Calculated properties

PBE predicts that the (11-20) surface of MgSnSSe (space group R3m) (5.9 Å film) has a conduction band minimum below the vacuum level of 3.17 eV. PW91 gives a (11-20)-oriented CuPt-ordered In2PAs surface (6.3-Å-thick slab) (remark: doubtful: it includes the strain energy of another functional's geometry) a surface energy γ of 0.55 J/m^2. PBEsol predicts that HfZrSi2 (space group P2_1/m) has a DOS within ~0.4 eV of EF of 0.291 states/eV per atom. PBE+D3(BJ) gives a sheet of Sb2SeTe2 (space group R3m) (2 layers) a calculated energy band gap of 0.36 eV. When bulk Sb2SeTe2 (alloy, R-3m) is measured, the band gap is 0.42 eV (98 K, FTIR).